r2SCAN+rVV10 run on Na2CdSe2 (sodium cadmium selenide) (Cmc2_1, no. 36) finished: dielectric factor 1/ε∞ − 1/ε_0 in the Fröhlich cooling rate = 0.1067
r2SCAN+rVV10 run on CsNa2AsS4 (I-42m, no. 121) finished: lowest zone-centre optical mode frequency = 48 1/cm, highest optical phonon frequency for q → 0 including the nonanalytic term = 433 1/cm
DFT-r2SCAN run on RaZrO3 (radium zirconium oxide) (Pm-3m, no. 221) finished: net magnetic moment μ = 0.00 μB per atom
DD-r2SCANH with spin-orbit coupling run on AgBi(CO3)2 (R-3, no. 148) finished: computed electronic band gap = 4.80 eV
GW (G0W0@r2SCAN) run on La4O4SeS (P-3m1), start: r²SCAN finished: computed electronic band gap = 4.03 eV
r2SCAN+rVV10 run on Rb3HfBiS2 (Imm2) finished: mean atomic volume = 37.2 Å^3/atom
DFT-r2SCAN run on HfAl2 intermetallic (Fd-3m, no. 227) finished: resistivity ρ at 300 K = 23.3 μΩ cm
an independent-particle absorption spectrum (r2SCAN, shifted to HSE06's gap) run on KCuO (Cmcm) finished: photon energy at which the absorption coefficient reaches 1 μm⁻¹ = 2.54 eV, electronic contribution to the relative permittivity at the independent-particle level = 3.45, static birefringence Δn (IPA) = 0.365, n(0) (IPA) = 1.86, computed blueshift of the optical absorption onset from the electronic band gap = 0.07 eV
DFT-r2SCAN run on HfN (P63/mmc) finished: mean atomic volume = 12.1 Å^3/atom; vs observed: HfN (Fm-3m): volume = 11.53 Å³/atom (diffraction)
r2SCAN with spin-orbit coupling run on TlPbSF (R3m, no. 160) finished: r2SCAN+SOC band gap = 0.64 eV
DFT-r2SCAN run on Au2In3 intermetallic (P-3m1, no. 164) finished: mean atomic volume = 23.2 Å^3/atom
DFT-r2SCAN run on Lu2O2S (P-3m1), temperature: 300 finished: largest eigenvalue of κ_lat (r2SCAN, phonon BTE, T = 300 K) = 16.85 W m⁻¹ K⁻¹, lattice thermal conductivity along the least conductive direction at 300 K (BTE, r2SCAN) = 10.72 W m⁻¹ K⁻¹, ratio of κL in the most conductive direction to that in the least conductive at 300 K (Boltzmann transport, r²SCAN) = 1.57, r2SCAN-BTE orientationally averaged lattice thermal conductivity at 300 K in the isotopically pure limit = 14.85 W m⁻¹ K⁻¹, r2SCAN Boltzmann-equation mean phonon linewidth relative to frequency at 300 K = 1.1 %, relative coherence contribution to the lattice thermal conductivity at 300 K (BTE, r2SCAN) = 1 %
r2SCAN+rVV10 run on Cs2GeI3Cl (Cmc2_1, no. 36) finished: mean atomic volume = 43.2 Å^3/atom
DFT-r2SCAN run on LiSc3C4 (Immm) finished: net magnetic moment μ = 0.00 μB per atom
DFT-HSE06 run on ordered CuI0.5Cl0.5 (I-42d, no. 122) finished: computed minimum direct band gap = 2.58 eV
DFT-r2SCAN run on CsSrI3 (cesium strontium iodide) (Cmcm, no. 63) finished: ε∞ = 3.23
r2SCAN+rVV10 run on LiAs3O4Cl2 (P1, no. 1) finished: energy relative to competing phases = 28 meV atom⁻¹
r2SCAN+rVV10 run on TiSiSe4 (C2/m, no. 12) finished: enthalpy of formation = -0.85 eV per atom
DFT-HSE06 run on Cs2ThBr6 (cesium thorium bromide) (Fm-3m, no. 225) finished: computed electronic band gap = 5.25 eV
DFT-r2SCAN run on HfPd intermetallic (Cmcm, no. 63) finished: mass per unit volume = 12.80 g/cm³, energy relative to competing phases = -8 meV atom⁻¹, energy of cohesion = 5.92 eV per atom, electronic DOS g(EF) = 0.57 per eV per atom
r2SCAN+rVV10 run on Ba2Mg3MnSb4 (P3m1) finished: conduction-band density of states effective mass = 1.37 m_0, electron effective mass in the lightest direction = 0.47 m_0, splitting between the lowest and next conduction bands at the conduction band minimum = 0.04 eV, hole DOS mass = 0.71 m_0, mh* along the lightest direction = 0.38 m_0, hole effective mass in the heaviest direction = 1.68 m_0
r2SCAN, averaged at 300 K run on LuInGa2O6 (P-1) finished: average effective mass of holes = 3.98 m_0
DFT-PBE run on Nb2BP (P6_3/mmc, no. 194) finished: mean atomic volume = 14.2 Å^3/atom
DFT-r2SCAN run on NaMgCoH6 (F-43m) finished: energy of cohesion = 2.47 eV per atom